DFT results

Q: What does AFQMC on cohesion (against r2SCAN) give for MgBe2O3 (Cmc21)?
A: The correction by AFQMC to the cohesive energy is -0.09 eV per atom.

Q: What does HSE06 give for Cs3LiPb4 (Pmmn)?
A: The calculated band gap is 0.90 eV.

Q: What does derived from G0W0 with the Bethe-Salpeter equation (from r2SCAN) give for Cs2O2 (Immm)?
A: The calculated mismatch between the optical gap and 3.9 eV is 0.79 eV.

Task: estimate the optB86b-vdW result for Si2H3ClF4 (R3m).
Answer: net moment 0.00 μB/atom

Q: What does r2SCAN+D4 give for HP2O2F3 (P1)?
A: The energy of formation is -1.93 eV/atom.

Task: estimate the GGA-PBE result for V2ON (R-3m).
Answer: largest atomic moment 0.83 μB, magnetisation 0.00 T, size of the spin polarisation at Fermi level 0.0 % and lead of parallel spins over the best other order -19 meV per magnetic atom

Task: estimate the HSE06 result for Mg2GeSe4 (I-42m).
Answer: calculated least direct gap 3.21 eV
In the lab, Mg2GeSe4 (orthorhombic, Pnma) shows a band gap of 2.02 eV (single crystal).

Q: What does HSE06 give for KNaSiF6 (potassium sodium hexafluorosilicate) (P4/nmm)?
A: The calculated least direct gap is 9.47 eV.

Task: estimate the HSE06 result for CaTiO3 (R-3).
Answer: energy of formation -3.24 eV/atom
Measurements on CaTiO3 (Pnma) find a formation enthalpy of -1660.6 kJ/mol (298 K).

Q: What does GGA-PBE give for NaReO4 (sodium perrhenate) (P-43m)?
A: The volume is 17.6 Å³/atom.

Q: What does HSE06 give for Cs3BP2 (R-3m)?
A: The calculated band gap is 2.45 eV.

Q: What does HSE06 give for Cs4Ag2Te3 (Cmcm)?
A: The calculated band gap is 2.76 eV.

Q: What does HSE06 give for Ni3P4S2 (P21/c)?
A: The calculated band gap is 2.15 eV.

Task: estimate the r²SCAN result for Sc5Ta4N7 (R-3m) (spin-unpolarized).
Answer: energy of formation -1.74 eV/atom

Task: estimate the r2SCAN+U result for FeF3 (iron(III) fluoride) (I4/mcm).
Answer: volume 13.9 Å³/atom
Experimentally, FeF3 (R-3c) has a volume of 12.98 Å³/atom (diffraction).

Task: estimate the r²SCAN result for NaMg4BN4 (R-3m).
Answer: density 2.42 g/cm³, energy above competing phases 107 meV/atom and cohesive energy 4.15 eV/atom

Q: What does r2SCAN+U give for double perovskite Ca2NiOsO6?
A: The density is 6.22 g/cm³, the energy above competing phases is -32 meV/atom and the states at Fermi level is 0.24 per eV per atom.

Q: What does r²SCAN give for KPtTl (P4/nmm)?
A: The density is 8.50 g/cm³, the cohesive energy is 3.10 eV/atom and the states at Fermi level is 0.25 per eV per atom.

Task: estimate the r²SCAN result for K3NiO3 (C2/m).
Answer: volume 17.3 Å³/atom

Q: What does r²SCAN give for RbCd2SnP3 (P42/mmc)?
A: The energy of formation is -0.24 eV/atom.

Task: estimate the r²SCAN result for CsAg2F5 (Cmmm).
Answer: net moment 0.00 μB/atom

Q: What does r2SCAN+rVV10 give for LuBiSe3 (C2/m)?
A: The density is 7.15 g/cm³, the energy above competing phases is 27 meV/atom and the cohesive energy is 4.27 eV/atom.

Q: What does GGA-PBE give for ScSBr (Pmmn)?
A: The calculated band gap is 2.15 eV.

Q: What does r²SCAN give for Zr2TiO3 (P-62m)?
A: The volume is 12.2 Å³/atom.

Q: What does HSE06 give for Cs2NaLaAs2 (P42/nmc)?
A: The calculated least direct gap is 1.95 eV.

Q: What does HSE06+D3 give for Ca2CuO3 (dicalcium cuprate) (Immm)?
A: The calculated least direct gap is 3.72 eV and the density is 4.42 g/cm³.
Experimentally, it has a density of 4.28 g/cm³ (single crystal, directly measured density).

Task: estimate the PBEsol+DMFT at 600 K result for SrCoN (Cmcm) (double counting: following, kelvin: 600).
Answer: magnetic ions' share of the states at the poorer edge of the gap by DMFT, taken as 0 if there is no gap or a wide band sets it 0.0 %

Q: What does r2SCAN+U+rVV10 give for NaVWCl6 (P312)?
A: The net moment is 0.00 μB/atom.

Task: estimate the r2SCAN+rVV10 result for Ce2CdN2Te2 (P42/nmc).
Answer: calculated band gap 0.69 eV

Task: estimate the r2SCAN+rVV10 result for Dy2O2Te (dysprosium oxytelluride) (I4/mmm) (remark: 4f moments left out).
Answer: net moment 0.00 μB/atom

Task: estimate the r²SCAN result for Cu2O(OH)F (Cc).
Answer: energy of formation -1.04 eV/atom

Q: What does r²SCAN give for TaCoC (Pnma)?
A: The shear modulus is 124.9 GPa and the Young's modulus is 327 GPa.